Simulation summary

monoclinic Mg2CdAs2 [No. 8]
functional: DFT-HSE06
calculated Eg^dir: 0.62 eV

trigonal Ni4Mn5F18 [No. 150]
functional: r2SCAN+U
calculated Eg^dir: 3.91 eV

BiBr [C2/m]
functional: DFT-HSE06
calculated Eg^dir: 1.23 eV

monoclinic CsAuO2 [No. 15]
functional: DFT-HSE06
calculated Eg^dir: 3.57 eV

LiTiPdAl [F-43m]
functional: DFT-HSE06
calculated Eg^dir: 1.64 eV

KCl9 [Cmmm]
functional: DFT-r2SCAN
calculated Eg^dir: 2.02 eV

orthorhombic PbV2O6 [No. 62]
functional: DFT-HSE06
calculated Eg^dir: 3.46 eV
expt.: band gap = 2.6 eV

LiBr3 [C2/m]
functional: r2SCAN+rVV10
calculated Eg^dir: 1.76 eV

RaCdSiTe4 [I222]
functional: HSE06+D3
calculated Eg^dir: 1.45 eV
crystal density: 5.96 g/cm3
E_hull (compound itself excluded from the hull): 3 meV per atom

orthorhombic RbFe2S3 [No. 63]
functional: DFT-HSE06
calculated Eg^dir: 2.48 eV

rhombohedral KTlO2 [No. 166]
functional: DFT-HSE06
calculated Eg^dir: 2.15 eV

rhombohedral MnCl [No. 166]
functional: PBE0
calculated Eg^dir: 3.18 eV
crystal density: 3.10 g/cm3

rhombohedral (H3O)CoCl3 [No. 161]
functional: DFT-r2SCAN
calculated Eg^dir: 1.77 eV

tetragonal Re2SiAs2 [No. 116]
functional: DFT-HSE06
calculated Eg^dir: 0.98 eV

CsPO2F2 [Pnma]
functional: r2SCAN0
calculated Eg^dir: 8.50 eV
crystal density: 3.41 g/cm3
E_hull (compound itself excluded from the hull): 5 meV per atom

tetragonal LiBS2O8 [No. 81]
functional: DFT-HSE06
calculated Eg^dir: 8.90 eV